Crystal; Space group; Method; Remark; Result; lab value
NiAs-type MnSb; P6_3/mmc, No. 194; SevenNet-l3i5 (machine-learned potential); not the ground state; volume 20.4 Å³ per atom; volume = 21.42 Å³/atom (diffraction)
LiNi6In3Sb3; P-6m2; r2SCAN; doubtful: it includes the strain energy of another functional's geometry; formation energy -0.16 eV per atom; -